DFT results

| Compound | Space group | System | Theory | Remark | Result | observed |
|---|---|---|---|---|---|---|
| TiSnSe4 (titanium tin selenide) | - | two-dimensional crystal, lattice parameters set to HfSnSe4 values | r²SCAN | doubtful | D(E) averaged from about 0.2 eV below to about 0.2 eV above EF 0.196 states/eV per atom | - |
| cubic intermetallic TaRu3 | Pm-3m | - | PET-OMAD-S (machine-learned potential) | - | modulus of rigidity (Hill average) 124.0 GPa; Young's modulus (Voigt–Reuss–Hill average) 325.7 GPa; C11 399.2 GPa; C12 235.7 GPa; C44 164.0 GPa; polycrystalline Poisson's ratio ν (Hill average) 0.313 | - |
| monoclinic HfSeTe | P2/m | uniaxially strained by +2.4% along [100] | MACE-MPA-0+D3(BJ) (machine-learned potential) | - | average volume per atom 27.5 Å³/atom | - |
| HfZr2SnS8 | Cm | - | rev-vdW-DF2 | - | calculated smallest valence-to-conduction band gap at the same k-point 0.934 eV | - |
| cubic intermetallic Co3NiFe4 | Im-3m | - | EAM (force field) | - | average volume per atom 11.4 Å³/atom | - |
| A15 AlMo3 | Pm-3n | (001)-plane biaxial strain: +2.4%, cell clamped out of plane | GGA-PBEsol | - | D(E) averaged from about 0.2 eV below to about 0.2 eV above EF 0.475 states/eV per atom; total energy per atom referenced to zero strain 28.61 meV atom⁻¹; mean in-plane stress (negative in compression) 12.31 GPa | - |
| berlinite AlPO4 | P3121 | +3.6% [1-100]/[11-20] shear strain | GGA-PBE | doubtful | hole effective mass mh* harmonically averaged over directions 4.180 m_e | - |
| trigonal NbSiC2 | P3m1 | - | r²SCAN | - | D(E) averaged from about 0.4 eV below to about 0.4 eV above EF 0.201 states/eV per atom | - |
| trigonal LaIn2N3 (lanthanum indium nitride) | P-3m1 | P-3m1 atomic arrangement with 17% mixed pairs | GGA-PBEsol | - | ΔE relative to the P-3m1 ordered structure (33% unlike pairs) 36.05 meV atom⁻¹ | - |
| fergusonite NbYO4 | C2/c | - | vdW-DF | - | average volume per atom 13.1 Å³/atom | volume 12.22 Å³/atom (diffraction) |
| rhombohedral InFe3O6 (indium iron oxide) | R3 | +3% equibiaxial strain in (0001) | PW91+U | - | magnetic moment 0.50 Bohr magnetons per atom | - |
| cubic Na3OCl | Pm-3m | - | GW (G₀W₀@PBE) | - | calculated energy band gap 4.36 eV | - |